1. Gd(NO3)(OH)2 (P21): DFT-r2SCAN cohesive energy 4.68 eV per atom
2. K₂CuIn₃Se₆ (C2/c, #15): r2SCAN+D3 volume 28.8 Å³ per atom [lab value: volume 28.88 Å³/atom (293 K, diffraction)]
3. hausmannite (Mn₃O₄): r2SCAN0 spin moment of Mn 4.09 μB [lab value: ordered moment 3.78 μB (hausmannite, for Mn, 29 K, tetrahedral A site)]
4. chalcopyrite AgFeSe₂: B3LYP calculated band gap 1.92 eV [lab value: band gap 0.23 eV (chalcopyrite)]
5. orthorhombic CsPbBr3 (Pnma), on the r2SCAN+rVV10 structure: G₀W₀@r2SCAN, plus r2SCAN's shift by spin-orbit coupling calculated least direct gap 2.56 eV
6. 1T-PdTe₂: vdW-DF-cx volume 24.1 Å³ per atom [lab value: volume 23.90 Å³/atom (113 K, diffraction)]
7. Pb5Ge3O11 (P3): DFT-PBE isotropic shear modulus 19.1 GPa, isotropic Young's modulus 47.5 GPa, isotropic Poisson's ratio 0.245, elastic constant C11 60.0 GPa, elastic constant C12 23.4 GPa, elastic constant C13 12.1 GPa [lab value: shear modulus 23.82 GPa (trigonal, single crystal, 298 K, Hill average of single-crystal constants, adiabatic, ultrasonic pulse), Poisson's ratio 0.249 (trigonal, single crystal, 298 K, Hill average of single-crystal constants, adiabatic, ultrasonic pulse), C11 68 GPa (298 K, ultrasonic), C12 25.7 GPa (298 K, ultrasonic), C13 17.9 GPa (298 K, ultrasonic pulse superposition)]
8. chalcostibite CuSbS₂ (Pnma, #62): r2SCANh energy of formation -0.34 eV per atom [lab value: formation enthalpy -126.9 kJ/mol (powder, 298 K, EMF with a Cu+ solid electrolyte)]
9. PdCrO₂ delafossite: DFT-PBEsol isotropic shear modulus 64.2 GPa, isotropic Young's modulus 173 GPa, isotropic Poisson's ratio 0.344, elastic constant C11 220 GPa, elastic constant C12 107 GPa, elastic constant C13 162 GPa
10. spinel HgCr₂Se₄: HSE06+D3 (remark: D3 may have made this false) net moment 0.86 μB per atom [lab value: saturation moment per atom 0.8 μB (spinel)]
11. Rb2ZrF6 (P-3m1): r2SCAN+D3 volume 16.9 Å³ per atom [lab value: volume 17.60 Å³/atom (diffraction)]
12. layered Cs₃Sb₂I₉: DFT-r2SCAN volume 47.5 Å³ per atom [lab value: volume 46.04 Å³/atom (diffraction)]
13. orthorhombic perovskite SrPbO₃, r2SCAN-optimized structure: an optimally tuned hybrid with spin-orbit coupling calculated band gap 1.64 eV [lab value: band gap 1.76 eV (optical)]
14. B2 TiNi (Pm-3m): AM05 isotropic shear modulus 30.2 GPa, isotropic Young's modulus 85.8 GPa, isotropic Poisson's ratio 0.419, elastic constant C11 193 GPa, elastic constant C12 167 GPa, elastic constant C13 167 GPa [lab value: Young's modulus 83 GPa (austenite, approximate value), Poisson's ratio 0.33 (austenite, typical value for wire), C11 180 GPa (B2), C12 150 GPa (B2); TiNi (phase not stated): shear modulus 27 GPa (parent (austenite) phase)]
15. half-Heusler TiPtSn: r2SCANh calculated least direct gap 2.23 eV
16. orthorhombic ZnSiN2 (Pna21): SCAN volume 10.2 Å³ per atom
17. antifluorite K₂O: r2SCAN+D3 volume 20.9 Å³ per atom [lab value: volume 22.22 Å³/atom (diffraction)]
18. empressite (AgTe), r2SCAN-optimized structure: HSE06 with spin-orbit coupling calculated band gap 0.73 eV [lab value: band gap 0.73 eV (orthorhombic)]
19. KSb (P21/c): HSEsol volume 37.3 Å³ per atom [lab value: volume 37.95 Å³/atom (diffraction)]
20. LiYF₄ (I4₁/a, #88), r2SCAN-optimized structure: B3LYP calculated least direct gap 10.60 eV [lab value: band gap 10.48 eV]
21. phenacite (Be₂SiO₄): r2SCANh (remark: of the electrons alone, at long wavelengths) refractive index 1.64, birefringence 0.0146 [lab value: refractive index 1.654 (phenacite, at 589 nm, single listed index), size of the birefringence 0.016 (phenakite, single crystal, at 589 nm)]
22. SrBi2Nb2O9 (Cmc21): DFT-PBEsol (remark: without LO-TO splitting) top optical phonon 870 cm⁻¹
23. spinel-type K₂Zn(CN)₄: DFT-r2SCAN elastic constant C33 26.7 GPa, elastic constant C44 3.5 GPa, elastic constant C66 3.5 GPa
24. Ni2MnIn (Fm-3m): DFT-PBEsol net moment 1.04 μB per atom [lab value: saturation moment per atom 1.11 μB (L2_1)]